TiAlC2 in P4/mmm by PBE (remark: without LO-TO splitting) -> highest-frequency Γ mode without LO–TO splitting 584 1/cm
ordered AlSe0.5S0.5 in R3m by PBE+D3(BJ) (remark: without LO-TO splitting) -> highest-frequency Γ mode without LO–TO splitting 477 1/cm
Fe2P-type dipalladium silicide, under an applied pressure of 2.5 GPa by PET-OMat-S (machine-learned potential) (remark: without LO-TO splitting) -> highest-frequency Γ mode without LO–TO splitting 352 1/cm
ZrVTi2Si4 in Cmmm by PET-OMat-S (machine-learned potential) (remark: without LO-TO splitting) -> highest-frequency Γ mode without LO–TO splitting 387 1/cm
1T-hafnium(IV) sulfide in P-3m1 by PET-MAD-S 1.6+D3(BJ) (machine-learned potential) (remark: without LO-TO splitting) -> highest-frequency Γ mode without LO–TO splitting 324 1/cm; vs lab value: highest zone-centre phonon 340.2 cm⁻¹ (1T, 300 K, Raman scattering)
Ba2OS in R-3m, (0001) plane strained biaxially by +2% by PBEsol (remark: without LO-TO splitting) -> highest-frequency Γ mode without LO–TO splitting 279 1/cm
rock-salt TiC in Fm-3m by SevenNet-0 (machine-learned potential) (remark: without LO-TO splitting) -> highest-frequency Γ mode without LO–TO splitting 358 1/cm
L12 Pd3Sn by r2SCAN (remark: without LO-TO splitting) -> highest-frequency Γ mode without LO–TO splitting 198 1/cm
Mg2TiGeO6 in R3 by MACE-MPA-0 (machine-learned potential) (remark: without LO-TO splitting) -> highest-frequency Γ mode without LO–TO splitting 684 1/cm
CoPdNi2 in R3m by EAM (force field) (remark: without LO-TO splitting) -> highest-frequency Γ mode without LO–TO splitting 295 1/cm
titanium disulphide (TiS2) in P-3m1, biaxially strained by +1.5% in the (0001) plane, cell otherwise fixed by LDA (remark: without LO-TO splitting) -> highest-frequency Γ mode without LO–TO splitting 369 1/cm
Be2AlN2Cl in P-6m2 by PBE (remark: without LO-TO splitting) -> highest-frequency Γ mode without LO–TO splitting 840 1/cm